{"formula": "cubic Mg5 Pt10 Si16", "sg": "F-43m", "xc": "r²SCAN", "L*": 73, "color coordinate a*": 1, "CIE b*": -4, "colour coordinate C* (CIELAB)": 4}
{"formula": "orthorhombic Ge2 Pt3", "sg": "Cmcm", "xc": "r²SCAN", "average volume per atom [Å³/atom]": 16.2, "observed": "Ge2 Pt3 (Pnma): volume = 15.83 Å³/atom (diffraction)"}
{"formula": "tetragonal F6 Fe1 In1 Na1", "sg": "P4_2nm", "xc": "HSE", "computed minimum direct energy gap [eV]": 2.68}
{"formula": "tetragonal CdO (cadmium monoxide)", "sg": "I4/m", "xc": "r²SCAN", "E_hull [meV/atom]": 171, "cohesive energy per atom [eV atom⁻¹]": 3.04, "crystal density [g/cm3]": 5.52, "observed": "CdO (cubic, Fm-3m): cohesive energy = 3.1916 eV per atom (0 K); CdO (rock-salt, Fm-3m): density = 8.15 g/cm³"}
{"formula": "tetragonal Al2 Ba1 Cu2", "sg": "I4/mmm", "xc": "r²SCAN", "L*": 81, "color coordinate a*": 4, "CIE b*": -2, "colour coordinate C* (CIELAB)": 4}
{"formula": "A15 molybdenum", "xc": "r²SCAN", "remark": "metallic, and in good metals electrons carry most of the heat", "Wiedemann–Franz electronic thermal conductivity at room temperature [W m⁻¹ K⁻¹]": 36, "Pugh's ratio B/G": 2.58, "longitudinal wave speed c_L [km/s]": 6.36, "shear wave velocity [km/s]": 3.22, "Debye sound velocity v_D [km/s]": 3.60, "characteristic Debye temperature Θ [K]": 427, "minimum phonon thermal conductivity [W m⁻¹ K⁻¹]": 1.1, "observed": "Mo (b.c.c., Im-3m): Debye temperature = 377 K (298 K); Mo (bcc, Im-3m): transverse speed of sound = 3350 m/s; Mo (cubic, Im-3m): longitudinal speed of sound = 6.552 km/s (0 K)"}
{"formula": "tetragonal Cd4 Mn1 Se1 Te4", "sg": "I-4", "xc": "r²SCAN+rVV10", "E_hull [meV/atom]": 41, "cohesive energy per atom [eV atom⁻¹]": 2.71, "crystal density [g/cm3]": 5.58, "E_form (SOC) [eV atom⁻¹]": -0.551}
{"formula": "C15H13Cl3EuN3O", "sg": "P-1", "xc": "r²SCAN+rVV10", "N_v at room temperature [cm^-3]": 1.6e+20, "spacing between the uppermost valence band and the next one of like spin [eV]": 0.08, "splitting between the highest spin-up and highest spin-down valence states [eV]": 0.00}
{"formula": "hexagonal C2 Ge1 Sc4 Zn1", "sg": "P-6m2", "xc": "r²SCAN", "minimum Sc–C interatomic distance [Å]": 2.27, "minimum Sc–Ge interatomic distance [Å]": 2.92, "minimum Sc–Zn interatomic distance [Å]": 3.03}
{"formula": "YMgRhSi2", "sg": "C2/m", "xc": "HSE", "computed E_gap [eV]": 0.00}
{"formula": "Sc3RuPt2Ga3", "sg": "P-62m", "xc": "r²SCAN", "R(450 nm) [%]": 46, "R(550 nm) [%]": 43, "R(633 nm) [%]": 47, "R(650 nm) [%]": 46}
{"formula": "orthorhombic Pd3 Si1 Zn2", "sg": "Cmmm", "xc": "r²SCAN", "worst-axis ρ_0λ [×10⁻¹⁶ Ω m²]": 10.5}